Crystal; Symmetry; Case; Functional; Remark; Result; observed
alpha-Ta; -; 4.5 GPa; optB88-vdW; -; "electronic density of states near the Fermi level (within about 0.2 eV) 1.339 states/eV per atom; ⟨v_F⟩ 6.037 10⁵ m/s; polarization-averaged intraband plasma energy 9.086 eV; directionally averaged resistivity–mean free path product 4.111 10⁻¹⁶ Ω m²"; Ta (Im-3m) at ambient pressure: plasma energy 6.2 eV
MoNb2N3; P-6m2, #187; -; DFT (LDA); -; electronic density of states near the Fermi level (within about 0.2 eV) 0.363 states/eV per atom; -
NiCuRu2; P3m1, #156; fixed Ru2IrNi cell; DFT (PBEsol); -; "electronic density of states near the Fermi level (within about 0.2 eV) 1.122 states/eV per atom; ⟨v_F⟩ 3.058 10⁵ m/s; polarization-averaged intraband plasma energy 5.323 eV; ħω_p,ab 5.650 eV; ω_p ∥ c 4.598 eV; directionally averaged resistivity–mean free path product 7.340 10⁻¹⁶ Ω m²"; -
Pd2Ca; Fd-3m, #227; fixed CaAl2 cell; vdW-DF-C09; -; electronic density of states near the Fermi level (within about 0.2 eV) 0.547 states/eV per atom; -
Zr; Fm-3m; -; DFT (PBE); -; "electronic density of states near the Fermi level (within about 0.2 eV) 1.508 states/eV per atom; ⟨v_F⟩ 4.817 10⁵ m/s"; -
IrCu; P-3m1, #164; fixed RuIr cell; DFT (PBEsol); -; "electronic density of states near the Fermi level (within about 0.2 eV) 0.904 states/eV per atom; ⟨v_F⟩ 3.920 10⁵ m/s; polarization-averaged intraband plasma energy 6.005 eV; ħω_p,ab 6.137 eV; ω_p ∥ c 5.733 eV; directionally averaged resistivity–mean free path product 7.238 10⁻¹⁶ Ω m²"; -
1T-LiTiS2; P-3m1; +1.6% biaxial strain in the (11-20) plane, other dimensions held; DFT (LDA); -; "electronic density of states near the Fermi level (within about 0.2 eV) 0.493 states/eV per atom; ⟨v_F⟩ 3.857 10⁵ m/s; energy relative to the unstrained structure 4.064 meV/atom; avg. in-plane stress (+ = tension) 2.760 GPa"; -
HfTiCAs; P3m1, #156; -; DFT (LDA); -; "electronic density of states near the Fermi level (within about 0.2 eV) 0.746 states/eV per atom; ⟨v_F⟩ 2.617 10⁵ m/s"; -
Be2PbP2; P-3m1, #164; -; LAK; -; electronic density of states near the Fermi level (within about 0.2 eV) 0.118 states/eV per atom; -
AuScGe; P6_3mc, #186; -1% biaxial strain parallel to (0001); DFT (PBE); doubtful; electronic density of states near the Fermi level (within about 0.2 eV) 0.178 states/eV per atom; -
B19 WIr; Pmma; +1.5% biaxial strain in the (001) plane; DFT (PBEsol); -; "electronic density of states near the Fermi level (within about 0.2 eV) 0.606 states/eV per atom; ⟨v_F⟩ 5.850 10⁵ m/s; polarization-averaged intraband plasma energy 6.513 eV; directionally averaged resistivity–mean free path product 7.678 10⁻¹⁶ Ω m²; energy relative to the unstrained structure 15.18 meV/atom; avg. in-plane stress (+ = tension) 10.78 GPa"; -
rock salt ZrN; -; +2.4% biaxial strain parallel to (001); DFT (r2SCAN); -; "electronic density of states near the Fermi level (within about 0.2 eV) 0.333 states/eV per atom; ⟨v_F⟩ 10.07 10⁵ m/s; polarization-averaged intraband plasma energy 8.621 eV; ħω_p,ab 8.493 eV; ω_p ∥ c 8.872 eV; directionally averaged resistivity–mean free path product 6.946 10⁻¹⁶ Ω m²"; ZrN (Fm-3m): plasma energy 8.07 eV (at room temperature, by spectroscopic ellipsometry, on an epitaxial film), plasma energy 8.07 eV (film, 295 K, Drude-Lorentz fit to published optical spectra)
NaCl-type ScSb; -; 1.5 GPa; PBE+SOC; -; "electronic density of states near the Fermi level (within about 0.2 eV) 0.184 states/eV per atom; ⟨v_F⟩ 6.926 10⁵ m/s"; -
beta-CuPd; -; -1.2% biaxial strain parallel to (001); DFT (PBEsol); doubtful; electronic density of states near the Fermi level (within about 0.2 eV) 0.723 states/eV per atom; -
NaSr; Pm-3m, #221; -; DFT (LDA); -; "electronic density of states near the Fermi level (within about 0.2 eV) 0.766 states/eV per atom; ⟨v_F⟩ 6.044 10⁵ m/s"; -
rock salt TiC; Fm-3m, #225; -; DFT (PBE); -; "electronic density of states near the Fermi level (within about 0.2 eV) 0.147 states/eV per atom; polarization-averaged intraband plasma energy 3.605 eV; directionally averaged resistivity–mean free path product 23.41 10⁻¹⁶ Ω m²"; -
Ag; Fm-3m; +1.5% biaxial strain in the (001) plane; PBEsol+SOC; -; "electronic density of states near the Fermi level (within about 0.2 eV) 0.268 states/eV per atom; ⟨v_F⟩ 14.08 10⁵ m/s"; -
Pt; -; +4.5% uniaxial deformation along [110], cell otherwise fixed; AM05+SOC; -; "electronic density of states near the Fermi level (within about 0.2 eV) 1.612 states/eV per atom; ⟨v_F⟩ 3.954 10⁵ m/s; energy relative to the unstrained structure 29.21 meV/atom; uniaxial stress (tension positive) 12.88 GPa"; -
A7 Sb; -; -2% biaxial strain parallel to (10-10); DFT (PBEsol); doubtful; "electronic density of states near the Fermi level (within about 0.2 eV) 0.109 states/eV per atom; directionally averaged resistivity–mean free path product 48.52 10⁻¹⁶ Ω m²"; -
body-centered cubic V; -; -; DFT (PBEsol); -; "electronic density of states near the Fermi level (within about 0.2 eV) 1.708 states/eV per atom; ⟨v_F⟩ 4.102 10⁵ m/s; polarization-averaged intraband plasma energy 8.433 eV; directionally averaged resistivity–mean free path product 3.367 10⁻¹⁶ Ω m²"; plasma energy 5.29 eV (from infrared Drude fit, optical)
VTiC2; R-3m, #166; -; DFT (LDA); -; "electronic density of states near the Fermi level (within about 0.2 eV) 0.418 states/eV per atom; ⟨v_F⟩ 4.080 10⁵ m/s"; -
Zr2TiN3; P-3m1, #164; -; DFT (r2SCAN); -; electronic density of states near the Fermi level (within about 0.2 eV) 0.344 states/eV per atom; -
Be; P63/mmc; at 3 GPa; DFT (LDA); -; electronic density of states near the Fermi level (within about 0.2 eV) 0.049 states/eV per atom; -
hexagonal HfB2; -; [1-100]–[11-20] shear strain: +3%; DFT (r2SCAN); -; "electronic density of states near the Fermi level (within about 0.2 eV) 0.095 states/eV per atom; polarization-averaged intraband plasma energy 4.735 eV; directionally averaged resistivity–mean free path product 22.41 10⁻¹⁶ Ω m²; energy relative to the unstrained structure 7.664 meV/atom; shear stress 8.326 GPa"; -